First-principles data

According to PET-OMat-S (machine-learned potential), a vanadium-on-Zr substitution (next to 12 Al, 3 Y and 1 Zr) in intermetallic YZr3Al8 in P3m1, trigonal (substitution level 1/9) has a ΔE_sub of 1.6 eV.
According to DFT (r2SCAN), an Au-on-Ag substitution in intermetallic SrPtAgGa2 in Cmme, orthorhombic (substitution level 1/6) has an a-axis length of 6.309 Å, a lattice parameter b of 6.329 Å, a c lattice constant of 10.38 Å, a mean dopant–neighbour distance over the 4 closest atoms of 2.630 Å and a relative variation of the volume per atom of -0.197 %.
According to hybrid DFT (HSE06), cadmium titanate in Pmc2_1, orthorhombic has a calculated largest spacing between adjacent energy levels near the Fermi level of 3.961 eV and a calculated gap between the highest occupied and lowest unoccupied levels of 3.961 eV. In experiments on CdTiO3 (Pnma), the band gap is 2.8 eV (powder, diffuse reflectance).
According to DFT (r2SCAN), the (101) surface of Hf4NiSi in P4/mcc (4.0 Å film) has a surface energy per unit area of 2.1 J m-2.